Simulation summary

compound  symmetry  system  method  result  experimental value
LaTaO4  I41/a  -  r2SCAN  volume 14 Å³ per atom  LaTaO4 (Cmc21): volume = 13.72 Å³/atom (diffraction)
CoVO₄ (100) surface  C2/m, monoclinic  11.0 Å film  r2SCAN  electron affinity 7.3 eV  -